DFT results

## LiPd2PtB (P-62m)
DFT-r2SCAN results
magnetization M: 0.00 μ_B/atom

## KMnO4P (P-1)
r2SCAN+U results
magnetization M: 0.00 μ_B/atom

## CaSnZn (P63/mmc)
rev-vdW-DF2 results
magnetization M: 0.00 μ_B/atom

## chalcopyrite MgP2Si
HSEsol results
magnetization M: 0.00 μ_B/atom

## Cs6PbSe4 (P63mc)
r2SCAN+rVV10 results
magnetization M: 0.00 μ_B/atom

## chalcopyrite AgGaS2 (I-42d)
HSEsol results
magnetization M: 0.00 μ_B/atom

## BeHg4In2Te8 (I-4m2)
r2SCAN+rVV10 results
magnetization M: 0.00 μ_B/atom

## ordered CaHg0.5Cd0.5S2 (I-42m)
r2SCAN+rVV10 results
magnetization M: 0.00 μ_B/atom

## RuZr3 (P4/mmm)
DFT-r2SCAN results
magnetization M: 0.00 μ_B/atom

## C3Nb2Y2 (C2/m)
DFT-r2SCAN results
magnetization M: 0.00 μ_B/atom

## perovskite GdO3Ti
r2SCAN+U results
magnetization M: 1.20 μ_B/atom
measured: saturation moment per atom 1.2 μB (single crystal, magnetometry)

## BaGa2O4 (P63)
DFT-HSE06 results
magnetization M: 0.00 μ_B/atom

## Pd3Ru3Ta2 (Pmmm)
DFT-PBEsol results
magnetization M: 0.00 μ_B/atom

## CaZrTeO6 (P312)
DFT-r2SCAN results
magnetization M: 0.00 μ_B/atom

## trirutile-type Li2MoF6 (P42/mnm)
r2SCAN+U results
remark: the magnetic order is undecided
magnetization M: 0.22 μ_B/atom

## Ge2Sc (Cmmm)
DFT-r2SCAN results
magnetization M: 0.00 μ_B/atom

## BaO6Ta4 (P4/mmm)
r2SCANh results
magnetization M: 0.00 μ_B/atom

## Sc4Bi2O (I4/mmm)
DFT-r2SCAN results
magnetization M: 0.00 μ_B/atom

## AlSe (R-3m)
HSE06+D3 results
magnetization M: 0.00 μ_B/atom

## Ag4SbSe5 (I4/m)
DFT-r2SCAN results
magnetization M: 0.00 μ_B/atom

## MgTi3 (P63/mmc)
DFT-PBEsol results
magnetization M: 0.00 μ_B/atom

## Ba4Hf3O10 (I4/mmm)
PBE0 results
magnetization M: 0.00 μ_B/atom

## C3Mn7 (Pnma)
DFT-r2SCAN results
magnetization M: 0.00 μ_B/atom

## ordered In1.5Ga0.5O3 (Ia-3)
r2SCAN+rVV10 results
magnetization M: 0.00 μ_B/atom